Calculated properties

formula, space group, case, theory, remark, result, experimental value
tantalum niobium oxide (Ta3NbO10), "Pm, monoclinic", "ε_[010] = +0.5%, uniaxial", MACE-MPA-0 (machine-learned potential), doubtful, "energy relative to the unstrained cell 0.681 meV/atom; uniaxial stress, positive in tension 3.037 GPa", -
platinic oxide, -, sheet, PW91, -, calculated band gap 1.7 eV, -
intermetallic Lu2In3Al3, "Pmm2, orthorhombic", -, PET-OMAD-S (machine-learned potential), -, volume 21 Å³ per atom, -
CdMgS2, P3m1, -, SevenNet-l3i5 (machine-learned potential), -, volume 25 Å³ per atom, -
iron monoboride, "Pnma, orthorhombic", "ε_[010] = +2.4%, uniaxial", MACE-MPA-0 (machine-learned potential), -, "energy relative to the unstrained cell 3.554 meV/atom; uniaxial stress, positive in tension 6.065 GPa", -
Al3Ga2P3As2, "Cm, monoclinic", -, r²SCAN, doubtful: it includes the strain energy of another functional's geometry, energy of formation -0.6 eV per atom, -
1T-stannic selenide, "P-3m1, trigonal", -, SevenNet-0+D3(BJ) (machine-learned potential), -, volume 25 Å³ per atom, volume = 25.73 Å³/atom (diffraction)
tantalum niobium nitride (TaNbN2), "Imm2, orthorhombic", -, HSE, -, calculated band gap 0.9 eV, -
chromium manganese boride (CrMnB8), "C2/m, monoclinic", (001) in-plane biaxial strain of +1%, GGA-PBEsol, -, net moment 0.1 μB per atom, -
TiZr3O6Se2, "Pm, monoclinic", 3 GPa, SCAN, -, calculated smallest direct gap 1.381 eV, -
intermetallic Mn2AuAl, "Pmmm, orthorhombic", (001) in-plane biaxial strain of +0.75%, r²SCAN, -, density of states within about 0.2 eV of the Fermi level 0.609 states/eV per atom; mean Fermi velocity 3.910 10⁵ m/s; spin polarisation near the Fermi level -46.59 %; largest spin moment on one atom 3.578 μB, -
tin platinum sulfide (SnPt2S6), "P-31m, trigonal", (0001) in-plane biaxial strain of +1%, PBE+D3(BJ), -, lattice constant a 6.267 Å; lattice constant c 5.372 Å; density 6.373 g/cm³; mean distance to the nearest neighbour 2.422 Å; shortest distance from Sn to its first shell of neighbours 2.569 Å; longest distance from Sn to its first shell of neighbours 2.569 Å, -
LaRu3Si2, P6/mmm, +4.5% biaxial strain in the (0001) plane, GGA-PBEsol, doubtful, "density of states within about 0.2 eV of the Fermi level 0.544 states/eV per atom; energy relative to the unstrained cell 13.38 meV/atom; mean in-plane stress, positive in tension 1.236 GPa", -
cubic double perovskite barium zinc tungstate, -, -, WC, -, mean electron mass 1.41 electron masses, -
rutile HfO2, P42/mnm, -1% biaxial strain in the (001) plane, GGA-PBE, -, "energy relative to the unstrained cell 3.147 meV/atom; mean in-plane stress, positive in tension -3.734 GPa", -
scandium tantalum chloride (ScTaCl8), "P2, monoclinic", (001) in-plane biaxial strain of +2%, r2SCAN+rVV10, doubtful: it includes the strain energy of another functional's geometry, energy relative to the unstrained cell 3.782 meV/atom, -
intermetallic TiAg, "Pm-3m, cubic", -, r²SCAN, -, energy of formation 0.1 eV per atom, "TiAg (P4/nmm): formation enthalpy = -3.199 kJ/mol, or -0.01658 eV/atom (powder, direct synthesis calorimetry)"
Ge3Si5, "Pmm2, orthorhombic", (001) in-plane biaxial strain of +3%, r²SCAN, -, volume 22 Å³ per atom, -
cesium lanthanum chloride (CsLaCl4), "R-3m, rhombohedral", -, PW91, -, calculated band gap 4.2 eV, -
NbMoS4, P-6m2, -0.5% uniaxial strain along [1-100], PBE+D3(BJ), -, volume 18 Å³ per atom, -
LaPdRuSn2, I-4m2, +0.8% uniaxial strain along [001], GGA-PBE, -, "density of states within about 0.2 eV of the Fermi level 0.704 states/eV per atom; energy relative to the unstrained cell 0.066 meV/atom; uniaxial stress, positive in tension 0.475 GPa", -
intermetallic Mg2CeCu9, "P63/mmc, hexagonal", -, DFT-LDA, -, volume 14 Å³ per atom, -
W3Nb2C2N3, "Pm, monoclinic", (010) in-plane biaxial strain of +1%, DFT-LDA, doubtful, energy relative to the unstrained cell 5.147 meV/atom, -
PbSiGe2, "R3m, rhombohedral", fixed SnSiGe2 cell, GGA-PBE, -, mean distance to the nearest neighbour 2.470 Å; mean distance from the Pb site to its 4 nearest neighbours 2.661 Å, -